First-principles data

Calculations on a selenium atom occupying a lithium lattice site in LiNbO3-type lithium metatantalate (1-in-8 replacement) with DFT-r2SCAN (remark: doubtful) yield a lattice constant c of 13.70 Å.

Calculations on the (11-20) surface of AsBaO6V [#149] (10.0 Å thick film) with DFT-HSE06 yield a mean distance to the nearest neighbour of 1.795 Å, a distance between the film's outermost nuclei of 9.969 Å and a shortest distance between two atoms of 1.598 Å.

With HSE12s, we obtain for N2SiTi4 [#63] a density of states within about 0.4 eV of the Fermi level of 0.381 states/eV per atom.

With PET-OMat-S (machine-learned potential), we obtain for the (010) surface of BiTe2Y3 [#12] (13.0 Å thick film) a surface energy of 0.6 J/m2.

Calculations on HgSnBi2 [Fm-3m] with DFT-HSE06 yield a computed band gap of 0.0 eV.

With DFT-r2SCAN, we obtain for Zn substituting for Si in Sc5Si2Bi [Fmmm] (1 in 8) a substitution energy of 1.1 eV.

Calculations on neutral interstitial lithium in NbS6Sn2 [#148] (36-site supercell) with rVV10 yield a density of states within about 0.4 eV of the Fermi level of 0.281 states/eV per atom.

Calculations on AgC2K [#123] with DFT-HSE06 yield a volume of 25 Å³/atom.

In the lab, TbTaO4 (C2/c) shows an ordered moment of 7.5 μB (monoclinic fergusonite (M), for Tb, 1.5 K, powder neutron diffraction). Calculations on M-terbium orthotantalate with MGGAC yield a largest spin moment on one atom of 5.838 μB.

With DFT-r2SCAN, we obtain for the (100) surface of Sc4Zr5 [#139] (9.5 Å thick film) a mean distance to the nearest neighbour of 3.081 Å, a distance between the film's outermost nuclei of 8.087 Å and a shortest distance between two atoms of 2.948 Å.

With DFT-HSE06, we obtain for the (110) surface of Ta5Rh4Pt [P4/mmm] (6.0 Å film) a density of states within about 0.2 eV of the Fermi level of 0.700 states/eV per atom.

Calculations on the (010) surface of Li3AlGa2O6 [Cm] (13.8 Å film) with DFT (LDA) yield an ionization potential of 6.1 eV.